{"formula": "ordered In0.75Ga0.25As", "sg": "P-4m2", "case": "constrained to the In3GaP4 lattice", "lab value": "unstrained In0.75Ga0.25As (alloy, F-43m): band gap 0.57 eV (12 K, band-to-band photoluminescence peak)", "xc": "LDA", "calculated energy gap [eV]": 0.3}
{"formula": "RhAl3", "sg": "P-6m2", "xc": "GGA-PBEsol", "calculated energy gap [eV]": 0.0}
{"formula": "HfSiC2", "sg": "P3m1", "case": "under 2 GPa", "xc": "HSE06@PBE", "calculated energy gap [eV]": 1.9}
{"formula": "rock-salt lithium iodide", "case": "+0.75% equibiaxial strain in (001)", "lab value": "unstrained LiI (Fm-3m): band gap 5.9 eV", "xc": "mBJ", "calculated energy gap [eV]": 5.4}
{"formula": "Ga2AlPSb2", "sg": "I-4m2", "xc": "rSCAN", "calculated energy gap [eV]": 0.7}
{"formula": "ScInGaN3", "sg": "P3m1", "case": "+0.75% equibiaxial strain in (0001)", "xc": "HSE", "calculated energy gap [eV]": 2.8}
{"formula": "ordered Sn0.5Ge0.5", "sg": "P63mc", "xc": "SCAN", "calculated energy gap [eV]": 0.0}
{"formula": "cubic boron monoarsenide", "sg": "F-43m", "case": "+1.6% equibiaxial strain in (111)", "lab value": "unstrained BAs (cubic (zinc blende), F-43m): band gap 1.82 eV (single crystal, 300 K, UV-visible absorption)", "xc": "GW (G0W0@PBE)", "calculated energy gap [eV]": 1.7}